Calculated properties

At the r²SCAN level, HfNbAl2 in I4/mmm shows a √⟨v_F²⟩ of 6.24 10⁵ m/s, an a-axis plasma frequency of 4.97 eV, a plasma frequency ωp along b of 4.97 eV and a plasma energy along the c direction of 4.94 eV.
At the HSE06 level, ordered Ga1.5Al0.5O3 in P-1, triclinic shows a computed band-gap energy of 4.63 eV. As measured, Ga1.5Al0.5O3 (alloy, monoclinic beta, C2/m) has a band gap of 5.15 eV (film, XPS energy loss onset).
At the HSE06 with spin-orbit coupling level, ordered W0.75Mo0.25Se2 in P-6m2, hexagonal shows a computed band-gap energy of 1.34 eV.
At the r²SCAN level, the (01-11) surface of intermetallic TaW2 in P-3m1, trigonal shows a WF of 4.77 eV.
At the r²SCAN level, intermetallic LuScPd in P-62m, hexagonal shows a V/N of 22.0 Å3/atom.
According to HSE06, In3Al3SiS8 in P4222, tetragonal has a computed band-gap energy of 0.99 eV.
At the r²SCAN level, the (01-11) surface of strontium aluminum carbide (SrAl2C2) in P-3m1, trigonal shows an ionization energy of 2.87 eV.
According to r²SCAN, Nd2AgHg3 in Fmmm (remark: 4f moments left out; the magnetic order is undecided) has a largest atomic magnetic moment of 0.09 μB, a volume magnetization μ0M of 0.02 T, a magnitude of the spin polarization at the Fermi level of 17 % and an energy gain of the FM state over the most stable alternative spin configuration of 1 meV per magnetic atom.
At the r²SCAN+U+rVV10 level, lanthanum tungsten oxide (La5W2O12) in C2/m, monoclinic (remark: the magnetic order is undecided) shows a net magnetization of 0.05 μB per atom.
According to r²SCAN, iron vanadium nitride (FeV2N3) in P-6m2, hexagonal has a net magnetization of 0.00 μB per atom.
At the r²SCAN level, La3Pd3Sn2 in Cmcm (remark: the magnetic order is undecided) shows a largest atomic magnetic moment of 0.08 μB, a volume magnetization μ0M of 0.04 T and a magnitude of the spin polarization at the Fermi level of 18 %.
At the r²SCAN level, the (110) surface of Li3Rh4AgCd4Sn4 in P-43m, cubic (remark: on the LiRh2AgCd2Sn2 side of (110), next to Rh) shows a ΔE‡_diss(H2*, r²SCAN) of 0.03 eV, an energy of the H2 dissociation transition state with the r2SCAN functional of -0.31 eV and a final-state energy for H2 dissociation onto adjacent sites (r2SCAN) of -0.51 eV.
At the r²SCAN level, thallium magnesium cadmium telluride (Tl2Mg13Cd4Te18) in Pmm2, orthorhombic shows a theoretical density of 4.53 g/cm³ and an atomization energy per atom of 2.79 eV per atom.
At the r²SCAN level, Pb3CdRu4O14 in R-3m shows a V/N of 12.3 Å3/atom.
At the r²SCAN level, intermetallic Ta2Pd in P4/nmm, tetragonal shows a B0 of 210 GPa.
According to r²SCAN, the (211) surface of B2AsP in I-42d, tetragonal (remark: may be polar) has a surface energy per unit area of 1.86 J m⁻².